First-principles data

We ran hybrid DFT (HSE06) on α-AgGaO2 (space group R-3m) (+4.5% shear strain between [1-100] and [11-20]) and found that its calculated E_gap is 1.99 eV. Measurements on unstrained AgGaO2 (R-3m) find an optical gap of 2.4 eV (powder, optical onset).
When ordered Ga0.6Al0.4P0.4Sb0.6 (space group R3m) (+0.5% biaxial strain parallel to (0001)) is calculated with hybrid DFT (HSE06) (remark: without LO-TO splitting), the highest-frequency Γ mode without LO–TO splitting is 389 1/cm.
When TaNi2In (space group Fm-3m) is calculated with DFT (PBEsol), the incompressibility is 196 GPa.
We ran r2SCAN+D3(BJ)-ATM on Al3HfIr3Mg3Zr2 (space group Imm2) and found that its E_form is -0.73 eV/atom.
When As2BaCaSr (space group Cmc2_1) is calculated with DFT (r2SCAN), the mass density is 4.077 g cm⁻³, the nearest-neighbor distance averaged over all atoms is 3.033 Å, the a is 4.729 Å, the cell parameter along the b axis is 18.36 Å, the lattice parameter c is 7.785 Å and the mean Ca-site bond distance (CN = 4) is 2.910 Å.
When ordered In0.25Ga0.25Al0.5N (space group Pmm2) is calculated with DFT (r2SCAN) (remark: without LO-TO splitting), the highest-frequency Γ mode without LO–TO splitting is 716 1/cm.
We ran DFT (r2SCAN) on MoRh (space group P4/mmm) and found that its Debye temperature Θ_D from the average sound velocity is 499.7 K.
We ran HSE06+D3(BJ) on S3Se3V2Zr (space group P3m1) and found that its electronic density of states near the Fermi level (within about 0.2 eV) is 0.144 states/eV per atom, its spin polarisation of the electronic states near the Fermi level is 74.97 % and its highest spin moment of any atom is 1.315 μB.
When Bi2Lu3O6Sb (space group C2/m) is calculated with r2SCAN+D3(BJ)-ATM, the E_form is -2.58 eV/atom.
We ran HSE12s on ClN2Na2 (space group C2/m) and found that its volume is 17.1 Å³ per atom.
We ran TPSS on Ti4WZn3 (space group P4/mmm) and found that its calculated E_gap is 0.00 eV.
We ran vdW-DF-C09 on IrLaSn3 (space group I4mm) and found that its E_form is -0.54 eV/atom.
When Cs2F6Ti (space group P-3m1) is calculated with revPBE0+SOC, the calculated min. direct gap is 8.044 eV.
When N2OScTa (space group Pmc2_1) is calculated with MACE-MPA-0 (machine-learned potential) (remark: without LO-TO splitting), the highest-frequency Γ mode without LO–TO splitting is 851 1/cm.
We ran hybrid DFT (HSE06) on FeZn (space group Pm-3m) and found that its E_form is 0.10 eV/atom.
When HfCuNiAl (space group P63mc) is calculated with DFT (r2SCAN), the ρ(300 K) is 35.4 μΩ·cm.